Q: What does PET-OMat-S (machine-learned potential) give for Cu2GeSTe2 in No. 44 (+1.5% uniaxial strain along [001]) (remark: without LO-TO splitting)?
A: The highest Γ-point phonon frequency is 269 1/cm.

Task: estimate the PET-OMAD-S (machine-learned potential) result for CSi2Sn in No. 42 (remark: without LO-TO splitting).
Answer: highest Γ-point phonon frequency 681 1/cm

Q: What does DFT-HSE06 give for NiAu2CuSn2 in Immm (at 8 GPa) (remark: without LO-TO splitting)?
A: The highest Γ-point phonon frequency is 212 1/cm.

Q: What does PET-OMat-S (machine-learned potential) give for CdHgTe4Zn2 in No. 115 (remark: without LO-TO splitting)?
A: The highest Γ-point phonon frequency is 177 1/cm.

Measurements on unstrained Nb2O5 (N, C2/m) find a highest zone-centre phonon of 995 cm⁻¹ (298 K).
Task: estimate the DFT-HSE06 result for R-Nb2O5 in C2/m (-2% uniaxial strain along [001]) (remark: without LO-TO splitting).
Answer: highest Γ-point phonon frequency 833 1/cm

Task: estimate the HISS result for Rb3LuCl6 in R-3 (remark: without LO-TO splitting).
Answer: highest Γ-point phonon frequency 272 1/cm

Task: estimate the DFT (LDA) result for Cu2RhSc in No. 123 (remark: without LO-TO splitting).
Answer: highest Γ-point phonon frequency 271 1/cm

As measured, unstrained AsB (zinc blende, F-43m) has a highest zone-centre phonon of 698 cm⁻¹ (single crystal, 294 K, Raman spectroscopy).
Task: estimate the PBEsol+D3 result for cubic AsB in No. 216 (+3% uniaxial strain along [001], other dimensions held) (remark: without LO-TO splitting).
Answer: highest Γ-point phonon frequency 682 1/cm

Q: What does SevenNet-0 (machine-learned potential) give for HgSeSn4Te4 in No. 160 (remark: without LO-TO splitting)?
A: The highest Γ-point phonon frequency is 146 1/cm.

Q: What does DFT-PBEsol give for Y2W2O9 in P-1 (remark: without LO-TO splitting)?
A: The highest Γ-point phonon frequency is 918 1/cm.

Q: What does PET-OMAD-S (machine-learned potential) give for AlBiGa2P2 in No. 119 (remark: without LO-TO splitting)?
A: The highest Γ-point phonon frequency is 403 1/cm.

Task: estimate the HSE06+D3 result for Br6Cu2Te in No. 148 (+1.2% uniaxial strain along [1-100]) (remark: without LO-TO splitting).
Answer: highest Γ-point phonon frequency 192 1/cm

Q: What does DFT-PBEsol give for AuBaIn in No. 187 (on the lattice of BaPdIn) (remark: without LO-TO splitting)?
A: The highest Γ-point phonon frequency is 165 1/cm.

Task: estimate the vdW-DF3-opt1 result for SiTe2 in No. 72 (+1.5% biaxial strain in the (001) plane) (remark: without LO-TO splitting).
Answer: highest Γ-point phonon frequency 394 1/cm

Experiment gives AsNb (I41md) a highest zone-centre phonon of 268 cm⁻¹ (at room temperature, by Raman spectroscopy, on a single crystal).
Task: estimate the DFT (LDA) result for AsNb in No. 109 (+3.6% shear strain between [100] and [001]) (remark: without LO-TO splitting).
Answer: highest Γ-point phonon frequency 283 1/cm

Task: estimate the MACE-MPA-0 (machine-learned potential) result for Ba2AlNbO6 in Fm-3m (remark: without LO-TO splitting).
Answer: highest Γ-point phonon frequency 731 1/cm

Q: What does DFT-r2SCAN give for Al3BP3Sb in No. 38 (remark: without LO-TO splitting)?
A: The highest Γ-point phonon frequency is 587 1/cm.

Task: estimate the DFT-PBEsol result for ClF2Na in No. 166 (remark: without LO-TO splitting).
Answer: highest Γ-point phonon frequency 473 1/cm

Q: What does DFT-r2SCAN give for Ag2S2Se2SnZn in No. 42 (remark: without LO-TO splitting)?
A: The highest Γ-point phonon frequency is 317 1/cm.

Q: What does DFT-PBEsol give for AgCs3Te in No. 176 (-1.5% uniaxial strain along [0001], other dimensions held) (remark: without LO-TO splitting)?
A: The highest Γ-point phonon frequency is 174 1/cm.

Task: estimate the DFT (LDA) result for AlCo2Si in No. 225 (remark: without LO-TO splitting).
Answer: highest Γ-point phonon frequency 379 1/cm

Q: What does DFT-PBEsol give for Hf2MoN4Ti in No. 10 (remark: without LO-TO splitting)?
A: The highest Γ-point phonon frequency is 593 1/cm.

Q: What does GFN1-xTB (tight binding) give for Cu2CdCl4 in P-42m (remark: without LO-TO splitting)?
A: The highest Γ-point phonon frequency is 255 1/cm.

Q: What does DFT-HSE06 give for FeTa5 in No. 65 (remark: without LO-TO splitting)?
A: The highest Γ-point phonon frequency is 217 1/cm.

Task: estimate the DFT-PBEsol result for InRbS4Y2 in No. 187 (-2% biaxial strain in the (11-20) plane) (remark: without LO-TO splitting).
Answer: highest Γ-point phonon frequency 309 1/cm

Task: estimate the DFT-PBEsol result for SrAu2SiSSe3 in P1 (remark: without LO-TO splitting).
Answer: highest Γ-point phonon frequency 478 1/cm

Q: What does DFT-r2SCAN give for AsCdCl6Tl in No. 149 (on the lattice of TlCdSbCl6) (remark: without LO-TO splitting)?
A: The highest Γ-point phonon frequency is 248 1/cm.

Q: What does r²SCAN+D3(BJ) give for SeTeZr in No. 164 (remark: without LO-TO splitting)?
A: The highest Γ-point phonon frequency is 248 1/cm.

Task: estimate the optB88-vdW result for Ag2FO2Rh in No. 164 (remark: without LO-TO splitting).
Answer: highest Γ-point phonon frequency 455 1/cm

Q: What does DFT-PBEsol give for MgO4Se in No. 82 (+0.75% biaxial strain in the (001) plane) (remark: without LO-TO splitting)?
A: The highest Γ-point phonon frequency is 885 1/cm.

Q: What does PET-MAD-S 1.6 (machine-learned potential) give for AuCuIn4 in No. 97 (remark: without LO-TO splitting)?
A: The highest Γ-point phonon frequency is 169 1/cm.

Q: What does PET-OMAD-S (machine-learned potential) give for Zr6Al2GaC3 in C2/m (-1% biaxial strain in the (001) plane) (remark: without LO-TO splitting)?
A: The highest Γ-point phonon frequency is 610 1/cm.